Computed values

macedonite (PbTiO3) was studied in PBE (remark: doubtful: it relaxed to a cell whose proportions differ from the given one's by over 8%), where its V/N equals 14 Å³/atom. Measurements on it find a volume of 12.68 Å³/atom (298 K, diffraction).
Within LDA, TlGaBi2 (space group P4/mmm) (+2% biaxial strain in the (001) plane, other dimensions held) (remark: doubtful) is found to have a density of electronic states g(E) within roughly 0.2 eV on either side of the Fermi level of 0.444 states/eV per atom and a mean magnitude of the group velocity on the Fermi surface of 6.444 10⁵ m/s.
YScSi2O7 (space group C2) (+1.5% (001) biaxial strain, out-of-plane dimension fixed) was studied in PBE, where its computed direct band gap equals 4.617 eV.
TiGeO4 (space group Pnc2) (keeping the SnGeO4 lattice) was studied in HSE06, where its computed direct band gap equals 3.886 eV.
Within PBE, Hf2MoN3 (space group P-3m1) is found to have an E_f of -1.2 eV/atom.
Within MACE-MPA-0 (machine-learned potential), PbZrO2Se (space group P4/mmm) (at 15 GPa) is found to have a V/N of 17 Å³/atom.
Ni3Au3Sn2 (space group R-3m) was studied in optB86b-vdW, where its density of electronic states g(E) within roughly 0.2 eV on either side of the Fermi level equals 0.456 states/eV per atom.
Within PBEsol, 4H-GeC (remark: without LO-TO splitting) is found to have a highest Γ-point phonon frequency of 771 1/cm.
VH (space group Fm-3m) (keeping the NiH lattice) was studied in MACE-MPA-0 (machine-learned potential) (remark: without LO-TO splitting), where its highest Γ-point phonon frequency equals 1405 1/cm.
Within r2SCAN+rVV10, Ga2NP (space group P-4m2) is found to have a V/N of 15 Å³/atom.
Ti2TaMoSi4 (space group Pmm2) was studied in MS2, where its V/N equals 15 Å³/atom.
TiSnTe4 (space group Imma) was studied in r²SCAN, where its density of electronic states g(E) within roughly 0.4 eV on either side of the Fermi level equals 0.498 states/eV per atom.
Zn4SSe2Te (space group I-4) was studied in PET-OMAD-S (machine-learned potential), where its elastic stiffness constant C44 equals 37.53 GPa.
Within LDA, antifluorite K2O is found to have a computed direct band gap of 2.710 eV.
Sn2SSe (space group Pmn2_1) (P = 4 GPa) was studied in rVV10 (remark: without LO-TO splitting), where its highest Γ-point phonon frequency equals 247 1/cm.
Within PBEsol, YNbO4 (space group P2_1) (biaxially strained by -1.6% in the (100) plane) is found to have a V/N of 12 Å³/atom. Experimentally, unstrained YNbO4 (C2/c) has a volume of 12.36 Å³/atom (diffraction).
PbZnBiI (space group P-6m2) was studied in rev-vdW-DF2, where its density of electronic states g(E) within roughly 0.2 eV on either side of the Fermi level equals 0.273 states/eV per atom.
SiS2 (space group P63/mmc) was studied in r²SCAN (remark: doubtful: it includes the strain energy of another functional's geometry), where its ΔE relative to Ibam equals 626.6 meV/atom.
IrCu2 (space group P-3m1) was studied in r²SCAN, where its density of electronic states g(E) within roughly 0.2 eV on either side of the Fermi level equals 0.702 states/eV per atom and its mean magnitude of the group velocity on the Fermi surface equals 4.195 10⁵ m/s.
BVCSn (space group P3m1) was studied in PET-OMat-S (machine-learned potential), where its elastic stiffness constant C44 equals 3.62 GPa and its ν_VRH equals 0.340.
Si3Ge3N8 (space group R3) was studied in HSE06, where its computed band-gap energy equals 4.5 eV.
PdWS4 (space group Imma) was studied in PBEsol, where its crystallographic density D_x equals 6.011 g cm⁻³, its mean nearest-neighbor separation equals 2.383 Å, its lattice constant a equals 6.518 Å, its lattice constant b equals 7.264 Å, its length of lattice vector c equals 9.766 Å and its W-site bond length averaged over the 6 nearest neighbours equals 2.393 Å.
Li2Be2CTe (space group P4mm) (P = 20 GPa) was studied in LDA, where its computed band-gap energy equals 0.0 eV.
Within PBE, TiCoAs (space group Pnma) is found to have a lattice constant a of 6.228 Å, a lattice constant b of 3.708 Å and a length of lattice vector c of 7.061 Å.
Within PBEsol, HfSi3CGe3 (space group Pmm2) is found to have an E_f of 0.1 eV/atom.
Within PBE, TiSnO4 (space group Pnc2) (uniaxial strain ε = -2.4% along [010]) (remark: doubtful) is found to have a harmonic average of the effective mass of holes over crystal directions of 1.763 m_0.
Within HSE06@PBE, CaMg2Bi2 (space group P-3m1) is found to have a computed band-gap energy of 1.1 eV.
Within PBE, RbScHf2O6 (space group Amm2) (P = 7.5 GPa) (remark: doubtful) is found to have an electron band mass of 1.93 m_0.
Within rSCAN, Re2S3Te (space group P3m1) is found to have a net magnetic moment μ of 0.1 μB per atom.
Within PET-OMAD-S (machine-learned potential), cuprite (Cu2O) is found to have an isotropic aggregate V_P of 4.537 km/s, a speed of sound (shear waves, polycrystal) of 0.788 km/s and a θ_D from the mean sound velocity of 115.5 K. Experimentally, it has a longitudinal speed of sound of 4.5 km/s (single crystal) and a Debye temperature of 188 K.
Within PBE, BiCrO3 (space group P4mm) (remark: not the ground state) is found to have an E_f of -1.5 eV/atom.
Within PBEsol, Ti3VO6 (space group R3) (uniaxial strain ε = +2.25% along [11-20]) (remark: doubtful: the average over energy may be far from the value at the Fermi level itself, and can even change the other way) is found to have an electron spin polarization in an energy window around E_F of -39.74 %.